As measured, Ag7PbP3S12 (monoclinic) has a band gap of 2.09 eV. When Ag7PbP3S12 (space group P21/c) is calculated with DFT-HSE06 (remark: it relaxed far from the starting structure), the calculated band gap is 2.83 eV. In experiments on Ba2YCu3O7 (Pmmm), the volume is 13.24 Å³/atom (diffraction). We ran optB86b-vdW on orthorhombic Ba2YCu3O7 and found that its volume is 13.2 Å³/atom. Experiment gives BiI3 (R-3) a cohesive energy of 1.62 eV per atom (heats of formation). When rhombohedral BiI3 is calculated with r2SCAN+rVV10, the cohesive energy is 2.24 eV per atom. Experimentally, NbC (Fm-3m) has a cohesive energy of 384 kcal/mol. When rock-salt NbC (space group Fm-3m) is calculated with r2SCAN+rVV10, the cohesive energy is 7.91 eV per atom. In the lab, TiOCl (Pmmn) shows a band gap of 1.8 eV (bulk). We ran HSE06+D3 on TiOCl (space group Pmmn) and found that its calculated least direct gap is 2.30 eV. When post-perovskite CaIrO3 is calculated with HSEsol, the formation energy is -1.82 eV/atom. When brownmillerite-type Sr2Co2O5 (space group Ima2) is calculated with B3LYP, the calculated band gap is 2.76 eV. In the lab, GaN (P63mc) shows a bulk modulus of 195 GPa (wurtzite). We ran DFT-r2SCAN on wurtzite GaN and found that its bulk modulus is 189 GPa. When La4Ni3O10 (Cmce) is measured, a = 5.413, b = 27.96, c = 5.462 Å (diffraction, on the paper's own axes). When La4Ni3O10 (space group Cmce) is calculated with HSEsol, the lattice constant a is 5.350 Å, the lattice constant b is 27.574 Å and the lattice constant c is 5.440 Å. As measured, Zr2Ni (I4/mcm) has a C33 of 144.8 GPa (single crystal, 293 K), a C44 of 23.99 GPa (single crystal, 293 K) and a C66 of 9.66 GPa (single crystal, 293 K). We ran DFT-r2SCAN on C16 Zr2Ni (space group I4/mcm) and found that its elastic constant C33 is 160 GPa, its elastic constant C44 is 24.2 GPa and its elastic constant C66 is 4.9 GPa. When skutterudite CoAs3 is calculated with RPBE, the isotropic shear modulus is 80.6 GPa, the isotropic Young's modulus is 193 GPa, the isotropic Poisson's ratio is 0.197, the elastic constant C11 is 228 GPa, the elastic constant C12 is 45.0 GPa and the elastic constant C13 is 45.0 GPa. We ran RPBE on YFe3 (space group R-3m) and found that its formation energy is -0.06 eV/atom.